Within HSE06+D3, ordered AlSb₀.₅P₀.₅ [I4̄2d] is found to have a theoretical band gap of 1.74 eV.

Cu₂SeBr [I4̄2d] was studied in HSE06+D3, where its theoretical band gap equals 0.00 eV.

Within HSE06, the erbium aluminum fluoride ErAlF₆ [Fm3̄m] (remark: 4f levels left out) is found to have a theoretical band gap of 9.59 eV.

strontium copper tellurate [I4/m] was studied in HSE06, where its theoretical band gap equals 3.57 eV.

BaBS₃ [P1] was studied in G0W0 with spin-orbit coupling, where its theoretical band gap equals 3.18 eV.

Within an optimally tuned hybrid, Ti₇SiO₁₆ [Pc] is found to have a theoretical band gap of 4.24 eV.

Within PBEsol, Sc₆La₁₇SbO₃₆ [P1] is found to have a theoretical band gap of 3.23 eV.

Within HSE06, calcium thiogallate [Cccm] is found to have a theoretical band gap of 3.78 eV. In the lab, CaGa2S4 (orthorhombic, Fddd) shows a band gap of 4.2 eV.

Hg₇RuAs₈P₈ [P1] was studied in r2SCAN+rVV10, where its theoretical band gap equals 0.00 eV.

Within r2SCANh, PtS [P42/mmc] is found to have a theoretical band gap of 1.54 eV. In experiments on it, the optical gap is 0.8 eV (300 K, direct).

Within HSE06, the barium lead chromium sulfide Ba₁₇PbCr₁₂S₃₆ [C2] is found to have a theoretical band gap of 2.01 eV.

Within r2SCAN, BaAg2GeS4 [I222] is found to have a theoretical band gap of 1.08 eV. As measured, BaAg2GeS4 (I-42m) has an optical gap of 2.02 eV (at room temperature, by diffuse reflectance, on a polycrystalline sample).

Within PBE0, BaCa3Ti8F40 [Cm] is found to have a theoretical band gap of 7.29 eV.

Within HSE06, Y6Bi17TiO36 [P1] is found to have a theoretical band gap of 1.32 eV.

calcium fluorosilicate [Fm3̄m] was studied in HSE06, where its theoretical band gap equals 9.72 eV.

Ag2SeO4 [Fddd] was studied in G0W0 with spin-orbit coupling, where its theoretical band gap equals 2.33 eV.